Formula	Space group	Method	Δn	Optical index n	expt.
HfW2O8	C2/c	r2SCANh, of the electrons alone, at long wavelengths	0.131	2.066	-
NaBa4Sc2B8O18Cl3	P42nm	r2SCAN, of the electrons alone, at long wavelengths	0.018	1.695	-
Ga2Te	P42/ncm	r2SCANh, of the electrons alone, at long wavelengths	0.094	3.396	-
Na3Ca4(N3)3F8	C2/m	r2SCANh, of the electrons alone, at long wavelengths	0.212	1.482	-
Sc2Al4WO12	R-3	r2SCAN, of the electrons alone, at long wavelengths	0.022	2.061	-
ZnBe4(CN2)5	I-4	r2SCANh, of the electrons alone, at long wavelengths	0.619	1.860	-
Na3LiBe2F8	P21/c	r2SCAN, of the electrons alone, at long wavelengths	0.002	1.350	-
MnSiP5	Cm	r2SCAN, of the electrons alone, at long wavelengths	0.093	4.057	-
Si5As6H2	I-43m	r2SCAN, of the electrons alone, at long wavelengths	0.000	2.841	-
MgIn3AsSe4	R3m	r2SCAN, of the electrons alone, at long wavelengths	0.034	2.482	-
LiThAgAs2	P3m1	HSEsol, of the electrons alone, at long wavelengths	0.215	3.531	-
TiVO3	R3c	HSE06, on the structure from r2SCAN+U, of the electrons alone, at long wavelengths	0.061	3.075	-
InGe2P	Pmn21	r2SCAN, of the electrons alone, at long wavelengths	0.031	3.674	-
LaScO3	R3c	r2SCAN, of the electrons alone, at long wavelengths	0.091	2.156	LaScO3 (Pnma): refractive index = 2.15 (film, ellipsometry at 400 nm)
ordered CuBTe0.25Se1.75	P2	HSE06, of the electrons alone, at long wavelengths	0.038	2.823	-
pseudo-scheelite CsReO4	-	PBE0, of the electrons alone, at long wavelengths	0.009	1.526	-
BeAl3As3S	Pmn21	HSEsol, of the electrons alone, at long wavelengths	0.052	2.744	-
TiSb2O5	P21/m	HSE06, of the electrons alone, at long wavelengths	0.186	1.840	-
CaTiO3	R3c	r2SCAN, of the electrons alone, at long wavelengths	0.088	2.285	CaTiO3 (perovskite, Pnma): size of the birefringence = 0.017 (at 589 nm); CaTiO3 (perovskite, optically isometric): refractive index = 2.38 (at 589 nm, stabilised by a few per cent calcium aluminate in solid solution)
Li2Lu2CO2	R-3m	r2SCAN, of the electrons alone, at long wavelengths	1.081	2.912	-
BeB2S4	I-4	r2SCAN, of the electrons alone, at long wavelengths	0.040	2.459	-
TbFeO3	R3c	HSE06, on the structure from r2SCAN+U, of the electrons alone, at long wavelengths	0.074	2.220	-
TiSn3O8	Cmmm	r2SCAN, of the electrons alone, at long wavelengths	0.161	2.158	-
ordered GeSe0.25S1.75	C2/c	r2SCAN, of the electrons alone, at long wavelengths	0.227	2.253	-
MgGaSiN3	Cc	r2SCAN, of the electrons alone, at long wavelengths	0.027	2.115	-
Si6AsH3	Cmc21	HSEsol, of the electrons alone, at long wavelengths	0.042	2.965	-
cubic pyrochlore Cd2Nb2O7	-	HSE06, of the electrons alone, at long wavelengths	0.000	2.289	-
α-Gd2Si2O7	-	HSE06, on the structure from r2SCAN, of the electrons alone, at long wavelengths	0.036	1.803	-
Sr2Ru3O8	C2/m	HSE06, on the structure from r2SCAN, of the electrons alone, at long wavelengths	0.643	2.283	-
LiMgGeSi2N5	P21	r2SCAN, of the electrons alone, at long wavelengths	0.080	2.082	-
SiO2	R32	r2SCAN, of the electrons alone, at long wavelengths	0.015	1.431	SiO2 (phase not stated): size of the birefringence = 0.009; SiO2 (quartz, P3121): refractive index = 1.553 (at 589.3 nm, 293 K)
Si2C5	Pna21	r2SCAN, of the electrons alone, at long wavelengths	0.289	2.637	-